Computed values

r²SCAN predicts that Au<sub>2</sub>GeSe<sub>3</sub> (#44) has a mean atomic volume of 25.3 Å³ per atom. MACE-MPA-0 (machine-learned potential) gives K3Ag3P2 (R-3m) a mean atomic volume of 27.3 Å³ per atom. HISS predicts that MgNb<sub>2</sub>Sc (#123) has a mean atomic volume of 19.6 Å³ per atom. HISS predicts that Sn<sub>2</sub>CdBeSbAs<sub>3</sub> (#8) (biaxially strained by -3.6% in the (001) plane) has a mean atomic volume of 25.0 Å³ per atom. r²SCAN predicts that ZnCuTiMg (#216) has a mean atomic volume of 15.1 Å³ per atom. r²SCAN gives BiLi<sub>2</sub>AsO<sub>6</sub> (#5) a mean atomic volume of 11.3 Å³ per atom. HSE gives TiAu3 (Fmmm) a mean atomic volume of 16.9 Å³ per atom. WC predicts that Al<sub>5</sub>N<sub>2</sub>Sb<sub>3</sub> (#44) has a mean atomic volume of 19.7 Å³ per atom. HSE12s gives WNb<sub>3</sub>Ta<sub>2</sub> (#8) a mean atomic volume of 17.6 Å³ per atom. r²SCAN+D3(BJ)-ATM gives SnO2 (Ibam) a mean atomic volume of 16.9 Å³ per atom. Measurements on SnO2 (P42/mnm) find a volume of 11.91 Å³/atom (diffraction). GGA-PBEsol predicts that ScZrAu6 (P4/mmm) has a mean atomic volume of 18.0 Å³ per atom. GGA-PBEsol predicts that Pt<sub>3</sub>Mo (#59) (biaxially strained by +0.8% in the (100) plane) has a mean atomic volume of 15.1 Å³ per atom. vdW-DF3-opt2 predicts that Sr2MgP2 (Cmc21) has a mean atomic volume of 26.4 Å³ per atom. r²SCAN gives AlGe2Sb (I-42d) (-0.8% biaxial strain in the (001) plane) a mean atomic volume of 26.2 Å³ per atom. HSE12s gives IrTa (#65) a mean atomic volume of 15.8 Å³ per atom. As measured, IrTa (Pmma) has a volume of 15.47 Å³/atom (diffraction). PET-OMat-S (machine-learned potential) gives GaLa<sub>5</sub> (#65) a mean atomic volume of 32.5 Å³ per atom. HISS+SOC predicts that CaB<sub>2</sub>SnO<sub>6</sub> (#167) has a mean atomic volume of 11.0 Å³ per atom. In experiments on CaB2SnO6 (R-3), the volume is 10.96 Å³/atom (diffraction). LDA gives SnNiGe (#216) a mean atomic volume of 17.0 Å³ per atom. GGA-PBEsol gives Y6Pt3Al2Ga (C2) a mean atomic volume of 22.4 Å³ per atom. HSE predicts that AlCu<sub>2</sub>AgO<sub>4</sub> (#121) has a mean atomic volume of 11.4 Å³ per atom. GGA-PBEsol predicts that KFrBrCl (#10) has a mean atomic volume of 39.3 Å³ per atom. r²SCAN+D3(BJ)-ATM gives TiIn6 (Fm-3m) a mean atomic volume of 23.8 Å³ per atom. HSE predicts that Al<sub>2</sub>CuLiO<sub>4</sub> (#166) (1/1 superlattice) has a mean atomic volume of 9.8 Å³ per atom. rMS-RPBEl gives PbCdSe<sub>2</sub> (#123) a mean atomic volume of 26.7 Å³ per atom. r²SCAN predicts that LuYB<sub>2</sub> (#2) has a mean atomic volume of 17.5 Å³ per atom. HSE gives Ru<sub>3</sub>TaSi<sub>2</sub> (#123) a mean atomic volume of 13.3 Å³ per atom. r²SCAN+SOC gives Ru<sub>2</sub>HfB<sub>2</sub> (#139) (under 8 GPa) a mean atomic volume of 11.7 Å³ per atom. SevenNet-0 (machine-learned potential) predicts that Ag<sub>3</sub>LiGe<sub>2</sub>O<sub>6</sub> (#4) has a mean atomic volume of 14.1 Å³ per atom. PET-OMat-S (machine-learned potential) predicts that PrAgGa₂Al (I4̄m2) has a mean atomic volume of 20.3 Å³ per atom. r²SCAN predicts that TiW2RuN2 (Imm2) has a mean atomic volume of 11.8 Å³ per atom. HSE gives InBSb<sub>2</sub> (#115) a mean atomic volume of 25.5 Å³ per atom. TM predicts that Sn<sub>8</sub>Ni<sub>2</sub>AuPd (#139) has a mean atomic volume of 21.4 Å³ per atom.